First-principles data

wurtzite CdS (space group P63mc) by HSE06 hybrid DFT => calculated bandgap 2.27 eV; vs expt.: band gap 2.4 eV (bulk)
MgZnTe2 (space group P3m1, no. 156), -2.4% (0001) biaxial strain by PBE+D3 => calculated bandgap 1.51 eV
L21 Co2MnSb by r2SCAN meta-GGA => cell volume per atom 13.3 Å3/atom
antifluorite Mg2Sn (space group Fm-3m), at 8 GPa by r2SCAN meta-GGA => a 6.462 angstrom, crystal density 4.119 g cm⁻³, average distance from each atom to its closest neighbor 2.798 angstrom, minimum first-shell distance around Sn 2.798 angstrom, longest Sn bond length in the first coordination shell 2.798 angstrom, volume strain εV -12.27 %; vs expt.: Mg2Sn (Fm-3m) at ambient pressure: density 3.6 g/cm³ (300 K); Mg2Sn (fluorite type (C1), Fm-3m) at ambient pressure: a = 6.777 Å
Te (space group Pm-3m, no. 221), under uniaxial strain of -3% in the [110] direction by rSCAN => cell volume per atom 32.2 Å3/atom; vs expt.: unstrained Te (P3121): volume 33.99 Å³/atom (diffraction)
hexagonal close-packed Pb by DFT (PBEsol) => a 3.440 angstrom, cell length c 5.835 angstrom, crystal density 11.51 g cm⁻³, average distance from each atom to its closest neighbor 3.440 angstrom; vs expt.: a = 3.48, c = 5.59 Å (diffraction); Pb (Fm-3m): density 11.35 g/cm³ (at STP)
beta-Sn3N4 by revPBE+D3(BJ) => lowest ω_opt(Γ) (< 0 if imaginary) -105.0 1/cm
CdMnS2 (space group Cm, no. 8) by DFT (PBEsol) => hole effective mass mh* harmonically averaged over directions 0.200 mₑ, largest on-site spin moment 4.061 μB
Ba2SnTiO6 (space group Pmm2, no. 25) by DFT (PBE) => lowest ω_opt(Γ) (< 0 if imaginary) -228.2 1/cm
WMo3S6Se2 (space group Pmm2) by PET-MAD-S 1.6+D3(BJ) (machine-learned potential) => K0 55 GPa
CoFe (space group Imma, no. 74) by DFT (PBE) (remark: doubtful: it includes the strain energy of another functional's geometry) => ΔE vs. R-3m order -0.145 meV per atom
Pt5NiSi3 (space group Amm2, no. 38) by DFT (PBE) => calculated bandgap 0.00 eV